Q: What does LDA give for an isolated sheet of ordered ZrSe1.5S1.5 (space group Pm) (N = 2 layers) (remark: doubtful)?
A: The ionization energy is 5.4 eV.

Q: What does LAK give for a (001) slab of titania(B) (space group C2/m) (12.5 Å thick layer)?
A: The ionization energy is 7.3 eV.
Experimentally, TiO2 (P42/mnm) has an ionisation energy of 7.36 eV (single crystal, (001) face, photoelectron spectroscopy).

Q: What does LDA give for an isolated sheet of PbBr2 (lead dibromide) (space group Cmce) (N = 2 layers)?
A: The ionization energy is 6.8 eV.

Task: estimate the rev-vdW-DF2 result for the (100) surface of θ-Al2O3 (space group C2/m) (11.6 Å film).
Answer: ionization energy 7.1 eV

Q: What does PBEsol give for a (11-20) slab of YAlO3 (yttrium orthoaluminate) (space group R-3c) (7.9 Å thick layer)?
A: The ionization energy is 6.5 eV.

Q: What does WC give for a (110) thin film of InAs (indium(III) arsenide) (thickness ≈ 9 Å, N substituted for the outermost As)?
A: The ionization energy is 4.8 eV.

Q: What does PBE give for the AlZnScO4(11-20) surface (space group R3m) (4.8 Å thick layer)?
A: The ionization energy is 5.5 eV.

Task: estimate the PBEsol result for the InSc2N3(10-10) surface (space group P-3m1) (5.6 Å thick layer).
Answer: ionization energy 4.0 eV